DFT results

Q: What does LDA give for CrSi$_2$ in #70?
A: The Hill shear modulus is 149.6 GPa, the Young's modulus E in the Hill approximation is 365.5 GPa, the Hill-averaged Poisson ratio is 0.222, the longitudinal sound speed in the polycrystalline material is 8.920 km s⁻¹, the transverse sound velocity v$_t$ of the polycrystalline aggregate is 5.334 km s⁻¹ and the Θ$_D$ (elastic) is 781.1 K.
Experimentally, CrSi2 (P6222) has a shear modulus of 153.3 GPa (single crystal), a Young's modulus of 354.6 GPa (single crystal), a Poisson's ratio of 0.16 (single crystal) and a Debye temperature of 793 K (single crystal, from elastic constants, from the single-crystal elastic constants of Nakamura).

Task: estimate the MACE-MPA-0 (machine-learned potential) result for FeY$_8$Sb$_3$Te$_4$ in #166.
Answer: Hill shear modulus 31.05 GPa, Young's modulus E in the Hill approximation 78.37 GPa, C$_{11}$ 95.59 GPa, C$_{12}$ 31.76 GPa, C$_{13}$ 38.91 GPa and C$_{33}$ 83.72 GPa

Task: estimate the MACE-MPA-0 (machine-learned potential) result for AuLiKAs in #160.
Answer: Hill shear modulus 12.61 GPa, Young's modulus E in the Hill approximation 33.19 GPa, C$_{11}$ 89.28 GPa, C$_{12}$ 33.89 GPa, C$_{13}$ 4.73 GPa and C$_{33}$ 39.36 GPa

Task: estimate the PET-OMat-S (machine-learned potential) result for CrMoSi2C4 in P3m1.
Answer: Hill shear modulus 78.41 GPa, Young's modulus E in the Hill approximation 206.3 GPa, C$_{11}$ 306.1 GPa, C$_{12}$ 106.5 GPa, C$_{13}$ 129.0 GPa and C$_{33}$ 344.1 GPa

Task: estimate the MACE-MPA-0 (machine-learned potential) result for CrCuIn$_2$S$_4$ in #38.
Answer: Hill shear modulus 13.04 GPa, Young's modulus E in the Hill approximation 36.00 GPa, Hill-averaged Poisson ratio 0.380, longitudinal sound speed in the polycrystalline material 4.001 km s⁻¹, transverse sound velocity v$_t$ of the polycrystalline aggregate 1.759 km s⁻¹ and Θ$_D$ (elastic) 206.9 K

Task: estimate the PET-OMat-S (machine-learned potential) result for Cu$_{11}$Rh in #12.
Answer: Hill shear modulus 51.41 GPa, Young's modulus E in the Hill approximation 138.4 GPa, Hill-averaged Poisson ratio 0.346, longitudinal sound speed in the polycrystalline material 4.864 km s⁻¹, transverse sound velocity v$_t$ of the polycrystalline aggregate 2.363 km s⁻¹ and Θ$_D$ (elastic) 344.8 K

Q: What does SevenNet-l3i5 (machine-learned potential) give for SnInO$_3$ in #162?
A: The Hill shear modulus is 22.04 GPa, the Young's modulus E in the Hill approximation is 59.78 GPa, the C$_{11}$ is 137.5 GPa, the C$_{12}$ is 56.67 GPa, the C$_{13}$ is 41.02 GPa and the C$_{33}$ is 89.70 GPa.

Task: estimate the PET-OMat-S (machine-learned potential) result for ZnMnZr$_2$ in #123.
Answer: Hill shear modulus 47.30 GPa, Young's modulus E in the Hill approximation 126.2 GPa, C$_{11}$ 193.2 GPa, C$_{12}$ 86.08 GPa, C$_{13}$ 100.1 GPa and C$_{33}$ 184.4 GPa

Task: estimate the PET-OMAD-S (machine-learned potential) result for Ga$_3$Zn$_3$Cd$_2$ in #155.
Answer: Hill shear modulus 7.66 GPa, Young's modulus E in the Hill approximation 22.09 GPa, C$_{11}$ 73.01 GPa, C$_{12}$ 55.89 GPa, C$_{13}$ 60.11 GPa and C$_{33}$ 68.83 GPa

Task: estimate the MACE-MPA-0 (machine-learned potential) result for Zn$_4$Pt$_5$Ni in #123.
Answer: Hill shear modulus 66.71 GPa, Young's modulus E in the Hill approximation 178.1 GPa, C$_{11}$ 292.1 GPa, C$_{12}$ 102.7 GPa, C$_{13}$ 151.1 GPa and C$_{33}$ 222.9 GPa

Task: estimate the SevenNet-0 (machine-learned potential) result for Ti$_2$WV$_3$C$_6$ in #12.
Answer: Hill shear modulus 60.89 GPa, Young's modulus E in the Hill approximation 170.5 GPa, Hill-averaged Poisson ratio 0.400, longitudinal sound speed in the polycrystalline material 7.114 km s⁻¹, transverse sound velocity v$_t$ of the polycrystalline aggregate 2.903 km s⁻¹ and Θ$_D$ (elastic) 459.4 K

Q: What does PET-OMat-S (machine-learned potential) give for Al$_5$Ni$_2$Pt$_2$Ru in #99?
A: The Hill shear modulus is 63.67 GPa, the Young's modulus E in the Hill approximation is 170.2 GPa, the C$_{11}$ is 211.7 GPa, the C$_{12}$ is 145.7 GPa, the C$_{13}$ is 154.9 GPa and the C$_{33}$ is 236.4 GPa.